Simulation summary

PBE+D3(BJ) gives BiSbI<sub>6</sub> in No. 146 a formation energy of -0.7 eV per atom.
MACE-MPA-0 (machine-learned potential) gives a 2D sheet of iridium oxide (IrO<sub>2</sub>) (biaxial strain ε<sub>∥</sub> = +1%) (remark: without LO-TO splitting) a maximum zone-center phonon frequency (no LO-TO splitting) of 484 1/cm.
Experiment gives Au (Fm-3m) at ambient pressure a volume of 16.96 Å³/atom (diffraction). RPBE gives face-centered cubic Au (under 2.5 GPa pressure) an average volume per atom of 18 Å³/atom.
PET-OMAD-S (machine-learned potential) predicts that high quartz (SiO<sub>2</sub>) (-4.5% strain along [1-100], no Poisson relaxation) has a total energy per atom referenced to zero strain of 15.95 meV/atom and a uniaxial stress (+ tensile, − compressive) of -8.163 GPa.
PBEsol predicts that Ag2PdSn in Pm (-3% uniaxial strain along [001], other dimensions held) has an average distance from each atom to its closest neighbor of 2.781 Å, a shortest Sn nearest-neighbour distance of 2.752 Å and a maximum first-shell bond length around tin of 3.087 Å.
PBE gives BaSrFeBiSe<sub>6</sub> in No. 216 (under 1.5 GPa pressure) an average volume per atom of 28 Å³/atom.
PBEsol gives ordered NiGe<sub>0.25</sub>Si<sub>0.75</sub> in No. 146 ((0001)-plane biaxial strain: +1.5%) (remark: doubtful) a N(E) within ~0.2 eV of E<sub>F</sub> of 0.345 states/eV per atom.
When Fe (Im-3m) is measured, the saturation moment per atom is 2.2 μB (bcc). PBEsol predicts that bcc Fe in No. 229 has a net spin moment of 2.1 μB/atom.
PET-MAD-S 1.6+D3(BJ) (machine-learned potential) gives SnGe3 in P-6m2 (+1% biaxial strain in the (0001) plane) a total energy per atom referenced to zero strain of 1.820 meV/atom and a mean biaxial stress (tension positive) of 1.115 GPa.
revPBE gives MgZn2Se3 in P3m1 (remark: doubtful: it includes the strain energy of another functional's geometry) a formation energy of -0.8 eV per atom.
HSE03 predicts that a 2D sheet of CrSiTe<sub>3</sub> has a net spin moment of 0.6 μB/atom.
PBEsol predicts that TiVCN in No. 156 (fixed TiNbCN cell) has a N(E) within ~0.2 eV of E<sub>F</sub> of 0.795 states/eV per atom, a Fermi-surface average of v<sub>F</sub> of 2.063 10⁵ m/s, a spin polarization near the Fermi level of 15.92 %, a largest single-site spin moment (m<sub>max</sub>) of 0.380 μB, an intraband plasma frequency ω<sub>p</sub> (isotropic average) of 3.291 eV and an intraband plasma energy for polarisation parallel to the basal plane of 3.578 eV.
PBE gives Sn2Ge3Te5 in Cm an average volume per atom of 30 Å³/atom.
PBEsol predicts that HfTi3Si4 in Pm (+3% biaxial strain in the (001) plane) has an average volume per atom of 16 Å³/atom.
Experimentally, unstrained LiOH (P4/nmm) has a volume of 9.08 Å³/atom (diffraction). PBE+D3 gives LiOH in No. 129 (uniaxial [100] strain of +0.75%) an average volume per atom of 8 Å³/atom.
GW (G0W0 from PBE) gives Zn<sub>4</sub>S<sub>3</sub>O in No. 8 ((010)-plane biaxial strain: +2.4%) a calculated electronic band gap of 1.5 eV.
Experimentally, unstrained TiO2 (P42/mnm) has a volume of 10.41 Å³/atom (diffraction). PET-OMAD-S (machine-learned potential) predicts that titanium oxide (TiO<sub>2</sub>) in No. 227 ((110)-plane biaxial strain: -1.5%) has an average volume per atom of 24 Å³/atom.
PBE gives iron cobalt boride (FeCoB<sub>2</sub>) in No. 119 a N(E) within ~0.2 eV of E<sub>F</sub> of 0.509 states/eV per atom, a spin polarization near the Fermi level of -47.26 % and a largest single-site spin moment (m<sub>max</sub>) of 1.578 μB.
PBE predicts that BaSbCl in No. 9 (uniaxial [010] strain of +1.5%) (remark: doubtful) has a length of lattice vector a of 9.694 Å, a cell length b of 5.376 Å, a length of lattice vector c of 9.846 Å, an average distance from each atom to its closest neighbor of 2.955 Å, a shortest Ba nearest-neighbour distance of 3.274 Å and a maximum first-shell bond length around barium of 4.237 Å.
GW (G0W0 from PBE) gives SnGe3SSe3 in Pm a calculated minimum direct band gap of 1.146 eV.
LDA+SOC gives tin lead silicide (Sn<sub>2</sub>Pb<sub>3</sub>Si<sub>3</sub>) in No. 156 (remark: doubtful: it includes the strain energy of another functional's geometry) a formation energy of 0.3 eV per atom.
PBEsol gives a 2D sheet of manganese bismuth telluride (MnBi<sub>2</sub>Te<sub>4</sub>) (biaxial strain ε<sub>∥</sub> = +6%) a net spin moment of 0.7 μB/atom.
vdW-DF2 gives Sn4AsF4Cl in Cm (+3% biaxial strain in the (010) plane) an average volume per atom of 26 Å³/atom.
PBEsol gives B3AlIn2N6 in P31m a conduction-band effective mass of 0.31 m_e.
PBEsol predicts that SrFeCO<sub>2</sub> in No. 123 (uniaxial [001] strain of -3%) has a length of lattice vector a of 4.010 Å, a length of lattice vector c of 3.508 Å, a crystal density of 5.519 g cm⁻³, an average distance from each atom to its closest neighbor of 2.036 Å, a shortest O nearest-neighbour distance of 2.005 Å and a maximum first-shell bond length around oxygen of 2.005 Å.
MACE-MPA-0 (machine-learned potential) gives Li4SnO4 in P-1 a formation energy of -1.9 eV per atom.
Measurements on Ni3Fe (Pm-3m) at ambient pressure find a volume of 11.14 Å³/atom (diffraction). PBEsol gives the Ni-Fe compound Ni<sub>3</sub>Fe in No. 166 (under 9 GPa pressure) an average volume per atom of 10 Å³/atom.
In the lab, CdS (P63mc) shows a band gap of 2.4 eV (bulk). PBE0 predicts that wurtzite CdS has a calculated electronic band gap of 2.6 eV.
PBEsol gives Ba<sub>2</sub>CuO<sub>2</sub>Cl in No. 166 ((0001)-plane biaxial strain: +1%) a total energy per atom referenced to zero strain of 1.086 meV/atom and a mean biaxial stress (tension positive) of 0.812 GPa.
PBE predicts that the Ru-Ni compound RuNi in No. 123 has a calculated electronic band gap of 0.0 eV.
PBE gives In2PAs in R3m an average volume per atom of 28 Å³/atom.
As measured, Ni0.75Pd0.25 (alloy, Fm-3m) has a saturation moment per atom of 0.59 μB. revTPSS predicts that the Pd-Ni compound PdNi<sub>3</sub> in No. 47 has a net spin moment of 0.6 μB/atom.